trigonal GaAl2N3 (P3m1, No. 156) (under biaxial strain of +2% in the (0001) plane) was studied in HSE06, where its calculated E_g equals 4.15 eV. Experiment gives GaAl2N3 (alloy, P63mc) a band gap of 4.87 eV (film, optical transmittance and reflectance). Within LDA, rhombohedral SnHfO3 (R3m, No. 160) (initialized in the R3m phase) is found to have an average ε_∞ of 5.867, a n_avg (long-wavelength limit, mean over directions) of 2.422 and a birefringence n_∥ − n_⊥ relative to the optic axis of -0.081. rhombohedral La2Zr3Zn2 (R3m, No. 160) was studied in PET-MAD-S 1.6 (machine-learned potential), where its softest optical mode frequency at q = 0 (negative if unstable) equals 39.65 cm^-1. Within r2SCAN, tetragonal CaIrCuSi2 (I-4m2, No. 119) is found to have a cell volume per atom of 16.4 Å³ per atom. tetragonal Ni2CuIn (P4/mmm, No. 123) was studied in r2SCAN, where its Debye temperature from elastic wave velocities equals 384.8 K. LaAgZnGa2 (I-4m2) was studied in HSE06, where its bulk elastic modulus equals 77 GPa. Within LDA, stannite Cu2CdSiTe4 is found to have a formation energy per atom of -0.10 eV per atom. Rb2MoH4Br2 (I4/mmm) was studied in r2SCAN, where its ρ equals 3.494 g/cm³, its average nearest-neighbor distance equals 2.310 Å, its lattice parameter along the a axis equals 6.895 Å, its c-axis length equals 8.610 Å and its d_avg (H site to first-shell neighbours) equals 1.835 Å. Within r2SCAN, tetragonal Na2TlTaSe4 (I-42m, No. 121) (remark: without LO-TO splitting) is found to have a highest optical phonon frequency at Γ of 270 cm^-1. In2Al2NAs3 (Amm2) was studied in rSCAN, where its electronic density of states near the Fermi level (within about 0.2 eV) equals 0.098 states/eV per atom. Within PBEsol, hexagonal HfLiZn (P-6m2, No. 187) is found to have a bulk elastic modulus of 75 GPa. Within HSE06, pyrochlore-type Sc2Si2O7 is found to have a calculated E_g of 5.65 eV. tetragonal PdGaIn4 (P4/mmm, No. 123) was studied in PBEsol, where its softest optical mode frequency at q = 0 (negative if unstable) equals 64.56 cm^-1, its phonon-limited in-plane resistivity ρ_ab at room temperature equals 10.79 micro-ohm cm, its phonon-limited resistivity along the c axis at room temperature equals 11.36 micro-ohm cm, its λ_e-ph equals 0.414 and its electronic MFP λ_e (T = 300 K) equals 11.98 nm. Within PBEsol, tetragonal SrTaPt (P4/nmm, No. 129) is found to have an electronic density of states near the Fermi level (within about 0.2 eV) of 0.763 states/eV per atom, an isotropic shear modulus μ (Hill approximation) of 32.00 GPa, a polycrystalline Young's modulus (Hill) of 84.25 GPa, a single-crystal elastic constant C11 of 163.7 GPa, a single-crystal elastic constant C12 of 55.51 GPa and a single-crystal elastic constant C13 of 49.13 GPa. Within r2SCAN, orthorhombic BaZnO2 (Cmcm, No. 63) (under biaxial strain of -1% in the (001) plane) is found to have a cell volume per atom of 15.3 Å³ per atom. In the lab, unstrained BaZnO2 (P3121) shows a volume of 16.84 Å³/atom (diffraction). Within SCAN, tetragonal Ca2MgNAs (P4/mmm, No. 123) is found to have a formation energy per atom of -1.15 eV per atom.